Calculated properties

HSE06+D3 predicts that 16H polytype of CdI2 in P63mc has a calculated minimum direct energy gap of 3.440 eV. Experiment gives CdI2 (4-layer polytype, P-3m1) a smallest direct gap of 3.6 eV (film, 150 nm, 295 K, optical absorption).

HSEsol predicts that LiAuS₂ in C2/m has a calculated minimum direct energy gap of 1.794 eV.

HISS predicts that Pb2SnS3 in Pmmn has a calculated minimum direct energy gap of 1.408 eV.

DFT-HSE06 predicts that the (100) facet of NaCdPS₄ in I4̄ (12.8 Å thin film) has a calculated minimum direct energy gap of 3.655 eV.

DFT-r2SCAN predicts that a (100) slab of K₂CdGeSe₄ (about 8 Å thick, orientation given in the ordered crystal's axes, with sulfur in place of the outermost selenium) has a calculated minimum direct energy gap of 2.182 eV.

HSEsol gives MgAgCl₃ in P3̄1m a calculated minimum direct energy gap of 4.572 eV.

HSEsol gives the (010) facet of BaScCuSe₃ in P2₁/m (4.0 Å thin film) a calculated minimum direct energy gap of 3.069 eV.

HSE12 gives Ba₄SbI₅ in C2/m a calculated minimum direct energy gap of 2.266 eV.

GLLB-SC gives a two-dimensional structure of LiH₂N in C2/c (layer count 3) a calculated minimum direct energy gap of 5.803 eV.

DFT-r2SCAN predicts that the (100) facet of Tl₂CdGeS₄ in I4̄2m (3.8 Å thin film) has a calculated minimum direct energy gap of 1.281 eV.

HSE12s gives the (110) facet of In₂AlP₃ in Cmc2₁ (11.9 Å thin film) a calculated minimum direct energy gap of 2.389 eV.

HSE03+SOC predicts that ZrSe₂I₂ in C2/m has a calculated minimum direct energy gap of 1.678 eV.

BEEF-vdW predicts that the (010) facet of germania (GeO₂) in Pna2₁ (7.2 Å thin film) has a calculated minimum direct energy gap of 2.407 eV. Experimentally, bulk GeO2 (rutile, P42/mnm) has a band gap of 4.68 eV.

HISS predicts that the (110) facet of polar orthorhombic hafnia in Pca2₁ (3.6 Å thin film) has a calculated minimum direct energy gap of 6.494 eV. Experimentally, bulk HfO2 (monoclinic, P21/c) has a smallest direct gap of 5.61 eV (powder, 300 K, diffuse reflectance).

r2SCAN+rVV10 predicts that the (110) surface of Hg2SSe in I-42d (6.4 Å film) has a calculated minimum direct energy gap of 0.998 eV.

DFT-HSE06 gives SiSn in C2 a calculated minimum direct energy gap of 1.304 eV.

DFT-PBEsol gives Tl₂HgSe₂ in Pbam a calculated minimum direct energy gap of 0.755 eV.

HSE03 predicts that RbLiZnO2 in C2/m has a calculated minimum direct energy gap of 3.577 eV and a hole effective mass (harmonic mean over directions) of 1.538 mₑ.

DFT-PBEsol gives the (110) facet of Al₂AsBi in I4̄2d (10.6 Å thin film) a calculated minimum direct energy gap of 0.841 eV.

DFT-HSE06 predicts that the (010) facet of BaTeI in Immm (13.0 Å thin film) has a calculated minimum direct energy gap of 2.225 eV.

r2SCAN+D4+SOC predicts that Sb₂SSeTe in C2/m has a calculated minimum direct energy gap of 0.179 eV.

HSEsol gives AlAsSiS in P3m1 a calculated minimum direct energy gap of 2.780 eV and a hole effective mass (harmonic mean over directions) of 0.526 mₑ.

HISS gives LaS2 in Pnma a calculated minimum direct energy gap of 2.245 eV.

vdW-DF-cx predicts that the (110) facet of KAs₂ in C2/m (13.7 Å thin film) has a calculated minimum direct energy gap of 0.746 eV.

optB88-vdW gives the (112̄0) facet of HgAsP in R3m (7.0 Å thin film) a calculated minimum direct energy gap of 0.517 eV.

HISS gives the (101) facet of scheelite calcium tungstate (9.5 Å thin film) a calculated minimum direct energy gap of 6.839 eV.

DFT-PBEsol gives K2PdTe2 in Immm a calculated minimum direct energy gap of 1.106 eV.

HSE03 gives the (112̄0) facet of cesium hexafluoroplatinate(IV) (Cs₂PtF₆) in P3̄m1 (9.3 Å thin film) a calculated minimum direct energy gap of 4.124 eV.

DFT-HSE06 gives the (001) facet of RbAu₂AsS₄ in I222 (8.6 Å thin film) a calculated minimum direct energy gap of 2.879 eV.

MS1 gives the (010) facet of CsInBr₃ in P1̄ (15.0 Å thin film) a calculated minimum direct energy gap of 3.146 eV.

r2SCAN+SOC predicts that the (001) surface of Ag4TeO5 in I4/m (3.9 Å film) has a calculated minimum direct energy gap of 0.766 eV.

DFT-HSE06 predicts that the (110) facet of Ba₄P₂O in Cmce (13.0 Å thin film) has a calculated minimum direct energy gap of 1.442 eV.